Calculations on monoclinic B4C in Cm (r2SCAN-D4 optimized structure) with DFT (r2SCAN) yield an electronic permittivity of 6.77.
With DFT (r2SCAN), we obtain for tetragonal BaNd2ZnO5 in I4/mcm an electronic permittivity of 4.44.
With r2SCAN with independent particles and r2SCAN's gap, we obtain for rock-salt AgCl (structure relaxed at the r²SCAN level) an electronic permittivity of 4.69. As measured, AgCl (Fm-3m) has an electronic permittivity of 3.92 (298 K).
With PBEsol+U, we obtain for cubic perovskite RbCoF3 (structure relaxed at the r²SCAN level) (remark: on the structure from r²SCAN) an electronic permittivity of 2.68. When RbCoF3 (Pm-3m) is measured, the electronic permittivity is 2.18 (infrared reflectivity fit).
Calculations on Ca2Ta2O7 in C2 with RPBE yield an electronic permittivity of 4.57.
Calculations on stibnite Sb2S3 in Pnma (on the r2SCAN+rVV10 structure) with r2SCAN+rVV10 with independent particles and G0W0's gap yield an electronic permittivity of 11.2. Experiment gives it an electronic permittivity of 9.5 (along c, 320 K, infrared reflectance).
Calculations on monoclinic SmPO4 (after r2SCAN+rVV10 structural relaxation) with DFT (r2SCAN) yield an electronic permittivity of 3.32.
With PBE+D3, we obtain for tetragonal BaO2 an electronic permittivity of 3.56.
Calculations on orthorhombic PbHfO3 in Pbam with HSE06+D3 yield an electronic permittivity of 5.24.
With r2SCAN+rVV10 with independent particles and HSE06's gap, we obtain for rock-salt CaSe (after r2SCAN+rVV10 structural relaxation) an electronic permittivity of 5.00. Measurements on it find an electronic permittivity of 5.1 (rock-salt).
With DFT (PBEsol), we obtain for spinel CdIn2S4 an electronic permittivity of 7.37. In the lab, CdIn2S4 (Fd-3m) shows an electronic permittivity of 6.5.
Calculations on B2 TlCl (after r2SCAN+rVV10 structural relaxation) with DFT (PBEsol) (remark: on the structure from r²SCAN+rVV10) yield an electronic permittivity of 5.72. In experiments on TlCl (Pm-3m), the electronic permittivity is 5.1 (table mostly at 300 K).
Calculations on α-ZnMoO4 with DFT (r2SCAN) yield an electronic permittivity of 3.55.
Calculations on K2NiF4-type Sr2TiO4 (after r2SCAN+rVV10 structural relaxation) with DFT (r2SCAN) yield an electronic permittivity of 4.55. Experiment gives it an electronic permittivity of 4.5 (powder, infrared reflectivity fit).
Calculations on beta-GaS with hybrid DFT (HSE06) yield an electronic permittivity of 4.95. Measurements on GaS (P63/mmc) find an electronic permittivity of 7.2 (in the basal plane, at 295 K, by far-infrared transmission, on a single crystal).
Calculations on CoTa2O6 in P42/mnm with PBE+D3 (remark: D3 may have made this false) yield an electronic permittivity of 6.72.
Calculations on orthorhombic YFeO3 in Pnma with RPBE yield an electronic permittivity of 9.88.
Calculations on BaSi2O5 in Pnma with r2SCAN+D3 yield an electronic permittivity of 2.65.
Calculations on β-CdP2 with BLYP yield an electronic permittivity of 10.1. In experiments on CdP2 (tetragonal), the electronic permittivity is 7.7 (single crystal, along c, 300 K, infrared reflectivity oscillator fit).
With r2SCANh, we obtain for cubic BaSnO3 in Pm-3m an electronic permittivity of 4.10. Experiment gives it an electronic permittivity of 4.3 (cubic perovskite, single crystal, 300 K, spectroscopic ellipsometry).
With hybrid DFT (HSE06), we obtain for perovskite KZnF3 (structure relaxed at the r²SCAN level) (remark: on the structure from r²SCAN) an electronic permittivity of 2.19. Measurements on it find an electronic permittivity of 2.17 (single crystal, infrared reflectivity at room temperature).
Calculations on sylvite (KCl) with r2SCAN0 yield an electronic permittivity of 2.18. When KCl (Fm-3m) is measured, the electronic permittivity is 2.19 (square of refractive index).
Calculations on rock-salt NaBr in Fm-3m with r2SCANh yield an electronic permittivity of 2.68. Measurements on NaBr (Fm-3m) find an electronic permittivity of 2.63.
Calculations on wurtzite CdSe in P63mc with r2SCAN+D3 yield an electronic permittivity of 6.36. Experimentally, it has an electronic permittivity of 5.98 (wurtzite, averaged).